Calculated properties

orthorhombic ordered NaCrP0.25As0.75 [Pmm2], uniaxial strain ε = +0.8% along [001]
functional: PBE
density of states within about 0.4 eV of the Fermi level: 0.509 states/eV per atom
spin polarisation near the Fermi level: -11.97 %
largest spin moment on one atom: 2.283 μB

orthorhombic As2CoAlO6 [Pmm2]
functional: rev-vdW-DF2
magnetic moment: 0.40 μB per atom

cubic BaMn3Co4O12 [Im-3]
functional: PBE+U
magnetic moment: 0.95 μB per atom

orthorhombic Fe4O3F5 [Amm2], uniaxial strain ε = -1.5% along [010]
functional: PBE
longest distance from F to its first shell of neighbours: 2.173 Å
mean transverse strain: 0.328 %

wurtzite MgTe [P63mc], (10-10) in-plane biaxial strain of +3%, no out-of-plane cell relaxation
functional: PET-MAD-S 1.6 (machine-learned potential)
energy relative to the unstrained cell: 14.58 meV/atom
mean in-plane stress, positive in tension: 2.175 GPa

NiAs-type NiTe [P63/mmc], +0.5% biaxial strain in the (0001) plane
functional: PW91
density of states within about 0.2 eV of the Fermi level: 0.601 states/eV per atom
mean Fermi velocity: 4.913 10⁵ m/s
energy relative to the unstrained cell: 0.709 meV/atom
mean in-plane stress, positive in tension: 0.893 GPa

eta-Fe5Si3
functional: RPBE
magnetic moment: 1.03 μB per atom
observed: saturation moment per atom = 0.606 μB (D8_8 (Mn5Si3 type), 0 K)

Cs2CuInBr6 [I4/mmm]
functional: MACE-MPA-0 (machine-learned potential)
lowest optical phonon at the zone centre (negative if imaginary): -30.04 cm⁻¹

ordered HfS0.5Se1.5, atomically thin sheet
functional: PBEsol
calculated smallest direct gap: 0.525 eV

hexagonal VNbC2 [P-6m2]
functional: PBE
formation energy: -0.47 eV per atom

antiperovskite Sr3SnO [Pm-3m], uniaxial strain ε = -2% along [110]
functional: PET-MAD-S 1.6 (machine-learned potential)
volume: 27.1 Å³ per atom

rhombohedral TiSn3Te8 [R-3m]
functional: vdW-DF-cx
density of states within about 0.4 eV of the Fermi level: 0.734 states/eV per atom

trigonal Mg2ZnO3 [P-3m1], biaxially strained by +0.5% in the (11-20) plane
functional: PET-MAD-S 1.6 (machine-learned potential)
volume: 9.5 Å³ per atom

trigonal ordered Hf0.5Zr1.5RuN3 [P-3m1]
functional: PBEsol
formation energy: -0.89 eV per atom

cubic LaAlO3
functional: PBE
density: 6.418 g/cm³
mean distance to the nearest neighbour: 2.063 Å
lattice constant a: 3.811 Å
shortest distance from Al to another atom: 1.905 Å
observed: a = 3.791 Å (cubic perovskite); LaAlO3 (perovskite, R-3c): density = 6.532 g/cm³ (from unit-cell volume)

AgInBi [Imm2], -1% uniaxial strain along [010]
functional: PBE
density of states within about 0.2 eV of the Fermi level: 0.440 states/eV per atom
mean Fermi velocity: 9.215 10⁵ m/s

beta-LiAl, biaxially strained by -0.75% in the (001) plane
functional: revPBE
remark: without LO-TO splitting
highest zone-center phonon: 387 cm⁻¹

trigonal Zn3SSeTe [P3m1]
functional: PBE
calculated band gap: 0.35 eV

Zr2Si [I4/mcm], +4.5% biaxial strain in the (001) plane
functional: LDA
density of states within about 0.2 eV of the Fermi level: 0.463 states/eV per atom

antiperovskite Sc3SnC
functional: PET-OMat-S (machine-learned potential)
lowest optical phonon at the zone centre (negative if imaginary): 141.8 cm⁻¹

hexagonal InBNP [P-6m2]
functional: PBE+D3(BJ)
remark: doubtful
elastic constant C44: 4.83 GPa
Poisson's ratio (Hill average): 0.351

tetragonal NaZnP [P4/nmm], uniaxial strain ε = +3% along [001]
functional: PBEsol
remark: doubtful
static dielectric constant: 18.2

trigonal ordered In0.5Ga0.5N [P3m1]
functional: revTPSS
remark: doubtful: the gap is so narrow that the bands may be crossed or inverted
calculated smallest direct gap: 0.107 eV
observed: In0.5Ga0.5N (alloy, wurtzite, P63mc): band gap = 1.75 eV (film, 295 K, optical absorption)

cubic Sb [Pm-3m], at 0.5 GPa
functional: LDA
calculated band gap: 0.00 eV
observed: Sb (amorphous) at ambient pressure: band gap = 0.1 eV